DFT results

Q: What does r2SCAN+rVV10 give for the (101) surface of In4As3S in I-42m, #121?
A: The surface energy is 0.44 J/m².

Task: estimate the r²SCAN result for the (011) surface of Dy6Ni2Ga in Immm (no spin).
Answer: vacuum work function 3.18 eV

Q: What does r2SCAN+rVV10 give for wurtzite ZnSe?
A: The crystallographic density Dx is 5.34 g/cm^3, the energy relative to competing phases is -490 meV per atom and the cohesive energy Ec is 3.02 eV/atom.
As measured, it has a density of 5.26 g/cm³ (wurtzite, 300 K). As measured, ZnSe (F-43m) has a cohesive energy of 2.58 eV per atom (printed per chemical bond, four bonds per atom pair).

Q: What does r2SCAN+rVV10 give for La3RuAg in Pnma?
A: The bulk modulus B is 36 GPa.

Q: What does HSE give for Li2MgF4 in Pbam?
A: The computed Eg is 10.19 eV.

Task: estimate the r²SCAN result for the (01-12) surface of Hf4ZrN5 in R3m, #160.
Answer: surface energy 2.10 J/m²

Task: estimate the r²SCAN result for PuNi3-type YIr3.
Answer: ΔHf -0.65 eV/atom

Q: What does r²SCAN give for the (11-20) surface of Y3Cu2Ga in P-3m1, #164?
A: The surface energy is 1.14 J/m².

Task: estimate the r²SCAN result for Y3GaO in Cmcm, #63.
Answer: hyperbolic window width ΔE 0.11 eV, chroma 5, CIE 1976 lightness (L*) 74.2, colour coordinate a* -1, colour coordinate b* 5 and minimum ħω_p over polarizations 0.72 eV

Q: What does r²SCAN give for Sc3Ni2Zn3 in P-62m, #189?
A: The ΔHf is -0.42 eV/atom.

Task: estimate the r²SCAN result for YNiIn2 in Cmcm.
Answer: mean atomic volume 20.6 Å³/atom
In the lab, it shows a volume of 20.52 Å³/atom (diffraction).

Q: What does Boltzmann equation in the hybrid HSE06 give for La2PbO in P4/nmm (remark: without scattering by electrons; metallic, and in good metals electrons carry most of the heat; the lattice part leaves out scattering by electrons, so may be too high)?
A: The highest-to-lowest directional ratio of lattice thermal conductivity κl at 300 K obtained by solving the BTE with HSE06 is 2.57, the smallest eigenvalue of κ_lat (HSE06, phonon BTE, T = 300 K) is 2.75 W/(m·K) and the average lattice thermal conductivity at 300 K (HSE06) is 5.64 W/(m·K).

Task: estimate the r²SCAN result for the (001) surface of Ba2Cd3Bi4 in Cmce, #64.
Answer: vacuum work function 3.66 eV

Task: estimate the r2SCAN+rVV10 result for MgSnAsP in Cc (temperature: 300).
Answer: lattice thermal conductivity κL in the c direction at 300 K from the phonon BTE with the r2SCAN functional 13.68 W/(m·K)

Q: What does r²SCAN give for SrCa2Zn4 in Immm, #71?
A: The principal plasma energy ratio ħω_p,mid/ħω_p,max is 0.86, the planar-surface αs is 27 %, the visible light transmittance of a film 200 nm thick is 0.00 %, the −ε1/ε2 at 555 nm is 1.46, the reflectance at 555 nm is 71 % and the difference in %R between polarizations (λ = 555 nm) is 21 points.

Task: estimate the phonons at Γ and the response to a field (r2SCAN+rVV10) result for Sr3SbBO3 in P6_3/mmc, #194.
Answer: static dielectric constant εs (AMSET input) 10.7 and effective polar-optical-phonon (POP) energy 34 meV